Cu2ZnSnS4 (P-42c) by DFT (r2SCAN) (remark: without LO-TO splitting) => highest phonon wavenumber at q = 0 (without LO–TO splitting) 357 cm^-1 [lab value: Cu2ZnSnS4 (I-4): highest zone-centre phonon 352 cm⁻¹ (single crystal, polarised Raman scattering)]
chalcopyrite-type LiPN2 by DFT (r2SCAN) => piezoelectric stress coefficient e33 maximized over crystal orientation 0.52 C m⁻², highest longitudinal piezoelectric charge constant d 2.3 pC/N, maximum piezoelectric strain constant in shear 9.5 pC/N, abs(dh) 0.0 pC/N, max. longitudinal piezo voltage constant g 28.5 mV m/N, largest squared thickness coupling factor 0.9 %
Sr2Co(BO3)2 (C2/m) by r2SCAN+U => one-dimensional rms displacement of Sr atoms at 0 K 0.040 angstrom, one-dimensional rms displacement of Co atoms at 0 K 0.041 angstrom, one-dimensional rms displacement of B atoms at 0 K 0.052 angstrom, one-dimensional rms displacement of O atoms at 0 K 0.058 angstrom
SrBiO2(NO3) (Cm), holes in the valence band by HSE06 + spin-orbit coupling => S (900 K, doping 1e+18 cm⁻³) 730 μV/K, S (900 K, doping 1e+19 cm⁻³) 532 μV/K, S (900 K, doping 1e+20 cm⁻³) 334 μV/K, S (900 K, doping 1e+21 cm⁻³) 146 μV/K
Na5Hf2F13 (C2/m) by DFT (r2SCAN) => root mean square displacement (RMSD) of F along the crystallographic a axis at 298 K 0.129 angstrom, rms vibrational amplitude of F in the b direction at 298 K 0.134 angstrom, F c-axis RMS displacement at 298 K 0.125 angstrom
Y2MgSnO6 (R3) by hybrid DFT (HSE06) => electronic contribution to the dielectric constant 3.64, refractive index 1.91, birefringence Δn 0.046, reflectivity below the band gap 0.097, αe 14.0 Å³ per formula unit
BaGe (Cmcm) by r2SCAN + spin-orbit coupling (remark: The undoped crystal's own electrons and holes change the coefficient by 10 μV/K or more up to 10²⁰ per cm³ at 300 K, up to 10²¹ at 600 K and up to 10²¹ at 900 K, and the second set's often at heavier doping and lower temperature too. Those values, of which some even have their sign reversed, hang on the overlap, and on giving electrons and holes the same relaxation time. r2SCAN can close a real gap. HSE06 gives these bands no gap) => undoped conductivity σ divided by scattering time τ at 300 K 68 ×10¹⁸ per Ω m s, undoped conductivity σ divided by scattering time τ at 600 K 71 ×10¹⁸ per Ω m s, undoped conductivity σ divided by scattering time τ at 900 K 76 ×10¹⁸ per Ω m s
ordered Mg0.2Cd0.8Te (R3m), conduction electrons by HSE06 + spin-orbit coupling => S (600 K, doping 1e+18 cm⁻³) -312 μV/K, S (600 K, doping 1e+19 cm⁻³) -138 μV/K, S (600 K, doping 1e+20 cm⁻³) -36 μV/K
LaNi2Al3 (Cmcm) by DFT (r2SCAN) => resistivity ρa at T = 300 K 17 μΩ-cm, 300 K resistivity in the b direction 26 μΩ-cm, electrical resistivity along the c axis at 300 K 31 μΩ-cm
La2SnO2S3 (Pnma), conduction electrons by r2SCAN + spin-orbit coupling => maximum S²σ/τ at 300 K 3.0 ×10¹⁰ W/(m K² s), maximum S²σ/τ at 600 K 11 ×10¹⁰ W/(m K² s), maximum S²σ/τ at 900 K 18 ×10¹⁰ W/(m K² s)
Zr2Pt2GaSb (I-42d), 600 K by DFT (r2SCAN) => median free path of the heat carriers 32 nm, median heat-carrier speed 2.3 km/s, median relaxation time of heat-carrying phonons 13 ps
CuRhGeS4 (Imma), at 300 K by DFT (r2SCAN) => 50% quantile of the κL-weighted phonon frequency distribution 52 cm^-1, 90% quantile of the κL-weighted phonon frequency distribution 125 cm^-1
Y2Ti2O5S2 (I4/mmm), 300 K by DFT (r2SCAN) => 50% quantile of the κL-weighted phonon frequency distribution 83 cm^-1, 90% quantile of the κL-weighted phonon frequency distribution 284 cm^-1
GaCrTeO6 (P42nm) by r2SCAN+U and HSE06 => piezoelectric stress coefficient e33 maximized over crystal orientation 0.05 C m⁻², highest longitudinal piezoelectric charge constant d 0.2 pC/N, maximum piezoelectric strain constant in shear 0.3 pC/N, abs(dh) 0.1 pC/N, max. longitudinal piezo voltage constant g 2.0 mV m/N, largest squared thickness coupling factor 0.0 %
TiIrZnAl (F-43m) by DFT (r2SCAN) (remark: signs depend on the cell's orientation) => piezoelectric matrix element e14 (stress-charge form) 0.57 C m⁻²
Rb2ZnBr4 (Pnma) by r2SCAN+rVV10 (remark: has imaginary modes; without LO-TO splitting) => highest phonon wavenumber at q = 0 (without LO–TO splitting) 235 cm^-1
BaMnIrO6 (P312) by r2SCAN+U and HSE06 => maximum polar LO phonon wavenumber 699 cm^-1
CrGeSe3 (R-3) by r2SCAN+rVV10 and HSE06 => electronic contribution to the dielectric constant 8.86, ionic contribution to the dielectric constant 1.90, refractive index 2.98, birefringence Δn 0.798, reflectivity below the band gap 0.247, αe 19.4 Å³ per formula unit
Gd2ZrO5 (Cmcm) by DFT (r2SCAN) (remark: without LO-TO splitting) => highest phonon wavenumber at q = 0 (without LO–TO splitting) 689 cm^-1
Mg2Sn2AsP3 (C2) by r2SCAN+rVV10 => minimum Sn–P interatomic distance 2.52 angstrom, minimum Mg–P interatomic distance 2.53 angstrom, minimum Sn–As interatomic distance 2.59 angstrom
cubic GeV4S8 by r2SCAN+U and PBEsol+U (remark: signs depend on the cell's orientation) => piezoelectric matrix element e14 (stress-charge form) -0.15 C m⁻², piezoelectric matrix element e16 (stress-charge form) -0.05 C m⁻², piezoelectric matrix element e21 (stress-charge form) -0.11 C m⁻², piezoelectric matrix element e22 (stress-charge form) 0.03 C m⁻², piezoelectric matrix element e23 (stress-charge form) 0.07 C m⁻², piezoelectric matrix element e25 (stress-charge form) -0.16 C m⁻²
Hf3SiO8 (P-43m) by DFT (r2SCAN) (remark: signs depend on the cell's orientation) => SHG coefficient d14 -2.72 pm/V
ZnSn2O5 (Cmcm) by DFT (r2SCAN) (remark: without LO-TO splitting) => highest phonon wavenumber at q = 0 (without LO–TO splitting) 751 cm^-1
GePO3F (P21/c), at 300 K by r2SCAN+rVV10 => κ_lat (a axis) 2.6 W m⁻¹ K⁻¹, LTC along the b-axis 1.0 W m⁻¹ K⁻¹, lattice thermal conductivity along the c axis 1.3 W m⁻¹ K⁻¹
Be2(BO3)F (R-3c), holes in the valence band by HSE06 + spin-orbit coupling => S (900 K, doping 1e+18 cm⁻³) 823 μV/K, S (900 K, doping 1e+19 cm⁻³) 625 μV/K, S (900 K, doping 1e+20 cm⁻³) 428 μV/K, S (900 K, doping 1e+21 cm⁻³) 238 μV/K
ScRh3C (Pm-3m) by DFT (r2SCAN) => one-dimensional rms displacement of Sc atoms at 298 K 0.077 angstrom, one-dimensional rms displacement of Rh atoms at 298 K 0.076 angstrom, one-dimensional rms displacement of C atoms at 298 K 0.070 angstrom
vacancy-ordered double perovskite Cs2SnCl6 (Fm-3m) by r2SCAN and r2SCAN+rVV10 => electronic contribution to the dielectric constant 2.86, ionic contribution to the dielectric constant 2.16, refractive index 1.69, birefringence Δn 0.000, reflectivity below the band gap 0.066, αe 24.9 Å³ per formula unit [lab value: refractive index 1.672 (powder, at 589 nm, grain immersion in white light)]
CaSnN2 (R-3m), 600 K by DFT (r2SCAN) => frequency at 50% cumulative lattice thermal conductivity for 100 nm grains 133 cm^-1, frequency at 90% cumulative lattice thermal conductivity for 100 nm grains 292 cm^-1
B19 WIr (Pmma) by DFT (r2SCAN) => average volume per atom 14.9 A^3/atom [lab value: volume 14.78 Å³/atom (diffraction)]
MgB7 (Imma) by DFT (r2SCAN) => conduction band edge slope dE_c/dT at 300 K with fixed lattice parameters -0.14 meV/K, zero-point shift ΔE_CBM excluding lattice expansion -104 meV, CB edge energy shift ΔEc at 300 K excluding lattice expansion -129 meV
Cu2CdSiTe2S2 (C2), 300 K by DFT (r2SCAN) => κ_lat (a axis) 3.6 W m⁻¹ K⁻¹, LTC along the b-axis 3.9 W m⁻¹ K⁻¹, lattice thermal conductivity along the c axis 3.8 W m⁻¹ K⁻¹
Pd3S8 (R-3) by DFT (r2SCAN) => room-temperature resistivity 42.0 μΩ-cm